DFT results

Task: estimate the HSE06 result for ordered InAs0.2Sb0.8 (space group R-3m, No. 166).
Answer: average DOS within approximately ±0.2 eV of the Fermi level 0.527 states/eV per atom

Q: What does HSE06 give for a Nb5Se4(001) slab (space group I4/m, No. 87) (5.1 Å film) (remark: doubtful: it includes the strain energy of another functional's geometry)?
A: The surface energy per unit area is 1.3 J/m².

Task: estimate the PBEsol result for BaCaCo5Ge4 (space group Cm, No. 8).
Answer: volume per atom 17 Å³ per atom

Task: estimate the PBEsol result for Pd-site Ni in Ca5Pd2Ge (space group Fmmm, No. 69) (1 in 8).
Answer: substitutional energy 1.3 eV

Task: estimate the HISS+SOC result for a (10-10)-cut slab of BaO (about 8 Å thick).
Answer: theoretical E_g (direct) 3.209 eV

Q: What does LDA give for Ni-site Zn in MnNi2Al4 (space group R-3m, No. 166) (1 in 8) (remark: doubtful: it includes the strain energy of another functional's geometry)?
A: The substitutional energy is 1.1 eV.

Q: What does HSE06 give for the (010) surface of TiTaO4 (space group P2/c) (11.3 Å film)?
A: The maximum local spin moment is 0.754 μ_B.

Task: estimate the SOGGA11 result for ZrTi2N3 (space group P-3m1, No. 164).
Answer: average DOS within approximately ±0.4 eV of the Fermi level 0.388 states/eV per atom

Task: estimate the r²SCAN+SOC result for a neutral Al vacancy (next to 4 Pt) in Pt2CuAl3 (space group P-4m2) (24-atom cell, from the pure elements) (remark: doubtful: it includes the strain energy of another functional's geometry).
Answer: defect formation energy 2.6 eV

Q: What does HSE06 give for a neutral Sb vacancy (site 1 of 4) in Ga2Al5Sb7 (space group I-4m2, No. 119) (28-atom cell, from the pure elements) (remark: doubtful: it includes the strain energy of another functional's geometry)?
A: The defect formation energy is 3.3 eV.

Task: estimate the AM05 result for MgY2Ni9 (space group C2/m) (remark: doubtful: the run may have ended in a false, metastable or unconverged electronic or spin state).
Answer: near-E_F spin polarization -9.80 % and maximum local spin moment 0.167 μ_B

Task: estimate the GFN1-xTB (tight binding) result for a neutral Se-on-S antisite defect in NbW3S2Se6 (space group Imm2, No. 44) (24-atom cell).
Answer: average DOS within approximately ±0.4 eV of the Fermi level 0.412 states/eV per atom

Q: What does r2SCAN give for neutral interstitial Li in GaAlBP3 (space group Cm, No. 8) (36-atom cell)?
A: The largest displacement of a host atom is 0.145 Å.

Task: estimate the r2SCAN result for Ca4IrRh2PtSi4 (space group Pm).
Answer: formation energy from the elements -0.9 eV per atom

Task: estimate the PET-MAD-S 1.6 (machine-learned potential) result for the (100) surface of Zr3SiN (space group Cmcm) (5.1 Å film).
Answer: surface energy per unit area 2.4 J/m²

Task: estimate the r2SCAN result for the (10-10) surface of CaCuIn (space group P-62m) (6.4 Å film).
Answer: workfunction 2.8 eV

Q: What does AM05 give for a neutral Au vacancy in SrLaAuSTe2 (space group Cmcm, No. 63) (36-atom cell)?
A: The theoretical maximum gap around the Fermi energy is 0.911 eV and the theoretical occupied-unoccupied gap is 0.000 eV.

Q: What does r²SCAN+D3(BJ)-ATM give for a Sc4CSn2(001) slab (space group I4/mmm, No. 139) (22.2 Å film)?
A: The surface energy per unit area is 0.8 J/m².

Task: estimate the r2SCAN result for CaCuAs (space group P-6m2, No. 187).
Answer: average DOS within approximately ±0.4 eV of the Fermi level 0.207 states/eV per atom

Q: What does r2SCAN give for a neutral Ta vacancy in LaTaN2O (space group Pmc21, No. 26) (40-atom cell, from the pure elements) (remark: doubtful)?
A: The defect formation energy is 13.7 eV.

Q: What does rVV10 give for VCdI4 (space group C2/m, No. 12)?
A: The direction-averaged hole mass m_h (harmonic mean) is 1.785 m₀, the shear modulus (VRH average) is 10.58 GPa, the Young's modulus (Voigt–Reuss–Hill average) is 27.38 GPa, the maximum local spin moment is 2.707 μ_B and the isotropic Poisson ratio (VRH) is 0.294.

Task: estimate the PBEsol result for Al on a lattice site (12-fold site) in Cr (space group Pm-3n, No. 223) (1 in 32).
Answer: average DOS within approximately ±0.4 eV of the Fermi level 0.888 states/eV per atom

Q: What does r2SCAN give for the (010) surface of ScZr5Rh6 (space group Cmmm) (13.8 Å film)?
A: The average DOS within approximately ±0.2 eV of the Fermi level is 0.610 states/eV per atom.

Task: estimate the r²SCAN+rVV10 result for a neutral H self-interstitial in Cs3MnH5 (space group I4/mcm, No. 140) (36-atom cell).
Answer: net spin magnetisation per cell 19 μ_B and maximum local spin moment 3.685 μ_B

Task: estimate the AM05 result for Zn-site Al (site 2 of 2) in ordered Cd0.25Zn0.75O (space group Pmm2, No. 25) (1 in 12).
Answer: theoretical maximum gap around the Fermi energy 0.319 eV and theoretical occupied-unoccupied gap 0.000 eV
In experiments on Cd0.25Zn0.75O (alloy, P63mc), the band gap is 2.46 eV (film, near-band-edge luminescence).

Task: estimate the PBEsol result for Te-site Br (next to 1 V and 2 Zr) in a sheet of ZrVTe4 (1 in 24).
Answer: length of lattice vector a 3.721 Å, lattice parameter b 6.418 Å, thickness between the outermost atoms 3.715 Å, average distance from the impurity site to the 3 nearest atoms 2.704 Å and change in the in-plane area per atom 0.558 %

Q: What does rVV10 give for Te-site As (next to 3 Sc) in Sc2GeSb2Te7 (space group P-3m1, No. 164) (1 in 21) (remark: doubtful)?
A: The substitutional energy is 1.1 eV.

Q: What does PBEsol give for MgSc5Se6 (space group C2/m)?
A: The bulk modulus K is 86 GPa.

Q: What does r²SCAN+SOC give for Os-site Cu in OsSi (space group Pm-3m, No. 221) (1 in 16)?
A: The substitutional energy is 2.0 eV.

Q: What does HSE06 give for Co-site Pd (11-fold site) in CaCo6As4 (space group P-6m2, No. 187) (1 in 18)?
A: The average DOS within approximately ±0.4 eV of the Fermi level is 0.446 states/eV per atom.

Task: estimate the PBEsol result for ordered Hf0.5Ti0.5Ge2 (space group Amm2, No. 38).
Answer: volume per atom 17 Å³ per atom

Task: estimate the r²SCAN+rVV10 result for Cs2SrMnBr6 (space group P-3m1) (remark: doubtful).
Answer: direction-averaged hole mass m_h (harmonic mean) 1.929 m₀